Calculated properties

| Crystal | Space group | Case | Functional | Result | measured |
|---|---|---|---|---|---|
| AlPt₂Co | #123 | - | DFT-LDA | density of states N(E) averaged over approximately EF ± 0.4 eV 1.126 states/eV per atom; spin polarisation in the vicinity of the Fermi level -49.01 %; largest on-site spin moment 1.303 μ_B | - |
| Fe₄LuGe₂ | #136 | - | HSE06 hybrid DFT | density of states N(E) averaged over approximately EF ± 0.4 eV 0.415 states/eV per atom; spin polarisation in the vicinity of the Fermi level -27.54 %; largest on-site spin moment 2.840 μ_B | ordered moment 0.44 μB (for Fe, in the low-temperature orthorhombic phase, by neutron diffraction) |
| In₃Pd₂ | #164 | Pb_In (6-fold site), 1 in 18 | r²SCAN+SOC | density of states N(E) averaged over approximately EF ± 0.4 eV 0.277 states/eV per atom | - |
| WMoV₄Ti₂Si₄ | #8 | - | AM05 | density of states N(E) averaged over approximately EF ± 0.4 eV 0.740 states/eV per atom | - |
| ScCu2Al | Fm-3m | neutral Al-on-Cu antisite, 32-atom cell | vdW-DF-cx | density of states N(E) averaged over approximately EF ± 0.4 eV 0.330 states/eV per atom | - |
| Ta₃B₄ | #71 | Sc_Ta (7-fold site), 1 in 15 | HSE06 hybrid DFT | density of states N(E) averaged over approximately EF ± 0.4 eV 0.205 states/eV per atom | - |
| HfCo₂Si₂ | #139 | Re_Si, 1 in 10 | DFT (PBEsol) | density of states N(E) averaged over approximately EF ± 0.4 eV 0.633 states/eV per atom | - |
| güggenite (Cu₂MgO₃) | - | Bi_Cu, 6.25% Bi | DFT-LDA | density of states N(E) averaged over approximately EF ± 0.4 eV 0.408 states/eV per atom | - |